With HSE06, we obtain for a freestanding sheet of MoSe3TeW (C2/m) (2-layer) a calculated E_gap of 1.44 eV.
Calculations on the (100) surface of Ga2AlSbAs2 (Imm2) (6.2 Å film) with RPBE yield a calculated E_gap of 0.00 eV.
With LAK, we obtain for orthorhombic BaGeO3 a calculated E_gap of 4.36 eV.
Calculations on vanadium niobium oxide (VNbO4) (Imm2) with PBEsol yield a calculated E_gap of 0.00 eV.
Experiment gives EuZn2As2 (P-3m1) a band gap of 1.12 eV (single crystal, 300 K, absorption edge in infrared reflectivity and transmission). With r2SCAN, we obtain for europium zinc arsenide (EuZn2As2) (P-3m1) a calculated E_gap of 0.00 eV.
With GW (G₀W₀@PBE), we obtain for BiS3Sb (Cm) a calculated E_gap of 1.36 eV.
With PBE, we obtain for potassium platinum oxide (K3PtO2) (P42/mnm) a calculated E_gap of 0.00 eV.
With mBJ, we obtain for InGaScAlO6 (Cm) a calculated E_gap of 4.88 eV.
When bulk OPb (tetragonal, P4/nmm) is measured, the band gap is 1.9 eV (indirect). Calculations on a freestanding sheet of tetragonal OPb (3-layer) with HSE06@PBE yield a calculated E_gap of 2.48 eV.
Calculations on a (010)-oriented CHfN2Ti2 surface (Imm2) (d_slab = 4.3 Å) with LDA yield a calculated E_gap of 0.00 eV.
In the lab, GaS (3-layer polytype, R3m) shows a band gap of 2.53 eV (nanostructure, optical). With PBE+D3, we obtain for a freestanding sheet of gallium sulfide (GaS) (R3m) (4-layer) a calculated E_gap of 1.82 eV.
Calculations on the (010) surface of In2GaP3 (Imm2) (18.2 Å film) with PBEsol yield a calculated E_gap of 1.02 eV.
Calculations on BiI6Sb (R-3) with HSE06 yield a calculated E_gap of 2.71 eV.
Experiment gives bulk Ga0.2In0.8P (alloy, F-43m) a band gap of 1.54 eV (single crystal, 300 K, direct, absorption). With r2SCAN, we obtain for a (11-20) slab of indium gallium phosphide (In4GaP5) (R3m) (d_slab = 4.2 Å) a calculated E_gap of 2.13 eV.
Calculations on Si5C3Sn2 (Cm) with AM05 yield a calculated E_gap of 0.00 eV.
In experiments on CuInSe2 (I-42d), the band gap is 1.04 eV (chalcopyrite). Calculations on chalcopyrite CuInSe2 with r²SCAN+rVV10 (remark: doubtful: so small a gap may close between the k-points) yield a calculated E_gap of 0.04 eV.
With PBEsol, we obtain for MnCo3 intermetallic (P4/mmm) a calculated E_gap of 0.00 eV.
In experiments on IrO2 (rutile, P42/mnm), the band gap is 0 eV (metallic, no gap). With WC, we obtain for anatase IrO2 a calculated E_gap of 0.00 eV.
Calculations on tungsten titanium oxide (WTiO4) (Pmma) with r2SCAN yield a calculated E_gap of 0.00 eV.
Calculations on Al3BN4 (P-43m) with GW (G₀W₀@PBE) yield a calculated E_gap of 4.63 eV.
When bulk InN (P63mc) is measured, the band gap is 0.7 eV (300 K, direct). With PBE, we obtain for a (11-20) slab of indium nitride (InN) (d_slab = 9.0 Å) a calculated E_gap of 0.39 eV.
Calculations on GaGeNaO6Si (C2) with PBE yield a calculated E_gap of 3.52 eV.
Calculations on a (110) slab of RhNiAl2 intermetallic (P4/mmm) (d_slab = 4.2 Å) with PBE yield a calculated E_gap of 0.00 eV.
Calculations on spinel Co2O4Si with PBE yield a calculated E_gap of 0.00 eV.
With PBE, we obtain for L21 AlCo2Ti a calculated E_gap of 0.00 eV.
With r2SCAN, we obtain for PrH3O3 (P63/m) a calculated E_gap of 1.09 eV.
In the lab, CdSe (F-43m) shows a band gap of 1.7 eV (sphalerite, 300 K, direct). Calculations on zinc-blende CdSe (F-43m) with LDA yield a calculated E_gap of 0.29 eV.
Calculations on a (110) slab of thortveitite (O7Sc2Si2) (C2/m) (d_slab = 10.3 Å) with PBE yield a calculated E_gap of 4.05 eV.
With HSE06@PBE, we obtain for a (0001)-oriented phenacite-type Ge3N4 surface (d_slab = 7.7 Å) a calculated E_gap of 1.95 eV.
Experiment gives bulk SnS (orthorhombic, Pnma) a band gap of 1.07 eV (ceramic). Calculations on a (010) slab of tin sulfide (SnS) (Pnma) (d_slab = 4.0 Å) with LDA yield a calculated E_gap of 1.17 eV.
In experiments on InTe (P63/mmc), the band gap is 2.1 eV (film, 1 layer, scanning tunnelling spectroscopy). With HSE06, we obtain for a freestanding sheet of indium telluride (InTe) (R3m) (2-layer) a calculated E_gap of 1.61 eV.
With PBE0@PBE, we obtain for a (111)-oriented fluorite-type BaCl2 surface (d_slab = 17.1 Å) a calculated E_gap of 7.36 eV.